Calculated properties

Compound	Space group	Theory	Bulk modulus B [GPa]	experimental value
cubic Ni$_{8}$Mg$_{3}$MnSn$_{4}$	Pm-3m	SevenNet-0 (machine-learned potential)	129	-
orthorhombic RuFe$_{2}$	Fmmm	PET-OMat-S (machine-learned potential)	169	-
tetragonal Si$_{2}$SnGe	P-4m2	PBE	62	-
Ga2Al2AsP3	Fmm2	PBE	76	-
VCoNiSi3	R3m	PBEsol	196	-
YScNb2O8	P2	MACE-MPA-0 (machine-learned potential)	122	-
monoclinic GePbSi$_{2}$C$_{3}$Sn	Pm	MACE-MPA-0 (machine-learned potential)	102	-
cubic perovskite SrTiO$_{3}$	-	PBEsol+U	176	bulk modulus 177 GPa (cubic perovskite, resonant ultrasound spectroscopy)
zinc blende InP	-	PET-OMAD-S (machine-learned potential)	63	bulk modulus 72.3 GPa (zincblende, 300 K, derived from measured elastic stiffnesses)
hexagonal PdNi	P-6m2	PET-OMat-S (machine-learned potential)	179	-
orthorhombic HfZrNbN$_{3}$	Imm2	MACE-MPA-0 (machine-learned potential)	270	-
orthorhombic Ta$_{2}$VC$_{3}$	Immm	PET-MAD-S 1.6 (machine-learned potential)	250	-
trigonal In$_{3}$GaTeSe$_{3}$	P3m1	PBE+D3(BJ)	27	-
cubic Fe$_{3}$W	Fm-3m	PBEsol	246	-
hexagonal W$_{4}$Mo$_{3}$N$_{7}$	P-6m2	MACE-MPA-0 (machine-learned potential)	451	-
Sr4Se3S	Pm-3m	PET-OMAD-S+D3(BJ) (machine-learned potential)	50	-